{"formula": "orthorhombic ordered AlP0.8Sb0.2", "sg": "Imm2", "xc": "mTASK", "theoretical bandgap energy [eV]": 1.46}
{"formula": "tetragonal NaAlSe2", "sg": "I4/mcm", "case": "(100) face, thickness t = 15.1 Å", "xc": "HSE06 hybrid DFT", "theoretical bandgap energy [eV]": 3.28}
{"formula": "monoclinic KAuI4", "sg": "P2_1/c", "xc": "HISS", "theoretical bandgap energy [eV]": 1.37}
{"formula": "Ta6Al7", "case": "(10-11) slab, thickness: approx. 13 Å", "xc": "HISS", "theoretical bandgap energy [eV]": 0.00}
{"formula": "rhombohedral In2S2Se", "sg": "R-3m", "xc": "r2SCAN+D4", "theoretical bandgap energy [eV]": 0.72}
{"formula": "tetragonal Sr4PbSe5", "sg": "I4/m", "case": "(100) face, thickness t = 9.8 Å", "xc": "DFT (PBEsol)", "theoretical bandgap energy [eV]": 2.05}
{"formula": "YSc4AlN6", "sg": "C2/m", "case": "(100) surface, 14.2 Å film", "xc": "rev-vdW-DF2", "remark": "doubtful: the cell's symmetry or starting geometry may have kept it from a lower structure", "theoretical bandgap energy [eV]": 0.00}
{"formula": "Ta6FeIr", "sg": "Pm-3", "xc": "r2SCAN+rVV10", "theoretical bandgap energy [eV]": 0.00}
{"formula": "tetragonal Co2PtNi2Al5", "sg": "P4/mmm", "xc": "HSE06 hybrid DFT", "theoretical bandgap energy [eV]": 0.00}
{"formula": "orthorhombic MnFe3Co2", "sg": "Cmmm", "case": "(010) face, thickness t = 11.9 Å", "xc": "HSEsol", "theoretical bandgap energy [eV]": 0.00}
{"formula": "rhombohedral BeZn4S5", "sg": "R3m", "case": "(11-20) face, thickness t = 3.7 Å", "xc": "DFT (PBEsol)", "theoretical bandgap energy [eV]": 3.13}
{"formula": "orthorhombic CdSnO3", "sg": "Pnma", "expt.": "band gap = 3.0 eV (powder)", "xc": "HSE06 hybrid DFT", "theoretical bandgap energy [eV]": 2.61}
{"formula": "LaIrZn", "sg": "Pnma", "xc": "HSE03", "theoretical bandgap energy [eV]": 0.00}
{"formula": "tetragonal FrCdP", "sg": "P4/nmm", "case": "(100) face, thickness t = 9.0 Å", "xc": "HSE06 hybrid DFT", "theoretical bandgap energy [eV]": 0.79}
{"formula": "orthorhombic WP2", "sg": "Cmc2_1", "expt.": "band gap = 0 eV (a metal, no gap)", "xc": "HSE06 hybrid DFT", "theoretical bandgap energy [eV]": 0.00}
{"formula": "tetragonal Li2RaGeSe4", "sg": "I-42m", "case": "(100) face, thickness t = 3.5 Å", "xc": "HSE06 hybrid DFT", "theoretical bandgap energy [eV]": 2.59}
{"formula": "Cd3SeTe2", "sg": "Cc", "case": "(010) surface, 20.2 Å film", "xc": "HISS", "theoretical bandgap energy [eV]": 2.06}
{"formula": "orthorhombic WMo2Si6", "sg": "Fmmm", "case": "(010) face, thickness t = 7.8 Å", "xc": "DFT-LDA", "theoretical bandgap energy [eV]": 0.00}
{"formula": "monoclinic LiRuO3", "sg": "P2_1/m", "case": "(001) face, thickness t = 14.2 Å", "xc": "HSE06 hybrid DFT", "theoretical bandgap energy [eV]": 0.00}
{"formula": "trigonal InAl3N2P2", "sg": "P3m1", "case": "(11-20) face, thickness t = 5.3 Å", "xc": "HSEsol", "theoretical bandgap energy [eV]": 1.66}
{"formula": "tetragonal Ir3Rh5", "sg": "P4/mmm", "case": "(110) face, thickness t = 7.6 Å", "xc": "DFT (PBEsol)", "theoretical bandgap energy [eV]": 0.00}
{"formula": "C15 TaV2", "sg": "Fd-3m", "expt.": "band gap = 0 eV (C-15, a metal, no gap)", "xc": "HSE06 hybrid DFT", "theoretical bandgap energy [eV]": 0.00}
{"formula": "MgZnGa", "sg": "C2/m", "xc": "HSE06 hybrid DFT", "theoretical bandgap energy [eV]": 0.00}
{"formula": "orthorhombic Sc5BiSe4", "sg": "Immm", "case": "(100) face, thickness t = 7.8 Å", "xc": "HSEsol", "theoretical bandgap energy [eV]": 0.00}